At the DFT (PBE) level, yttrium orthotantalate (C2/m, #12) shows an average volume per atom of 15.5 Å^3/atom. Experimentally, YTaO4 (P2/c) has a volume of 12.25 Å³/atom (diffraction).
According to PBE+U, Ag2MnFeO3 (silver manganese iron oxide) (P2_12_12_1, #19) has an average volume per atom of 15.5 Å^3/atom.
According to PET-OMat-S (machine-learned potential), MnFeO3 (R3c) (at 12 GPa) has an average volume per atom of 10.0 Å^3/atom.
According to r2SCAN+D3(BJ), Al2NP (P3m1, #156) has an average volume per atom of 14.8 Å^3/atom.
At the DFT-LDA level, Mo4IrPt2Ag intermetallic (Pmm2, #25) (ε_biax = -0.75% in the (001) plane) shows an average volume per atom of 14.6 Å^3/atom.
According to DFT-LDA, silver tantalate (Pm-3m, #221) has an average volume per atom of 12.0 Å^3/atom. As measured, AgTaO3 (R3c) has a volume of 12.10 Å³/atom (diffraction).
According to PBE+D3(BJ), cubic rubidium tribromoplumbate (Pm-3m, #221) (2 GPa) has an average volume per atom of 37.8 Å^3/atom.
According to PET-MAD-S 1.6+D3(BJ) (machine-learned potential), InTe (R3m) has an average volume per atom of 35.2 Å^3/atom. Experiment gives InTe (Fm-3m) a volume of 29.22 Å³/atom (diffraction).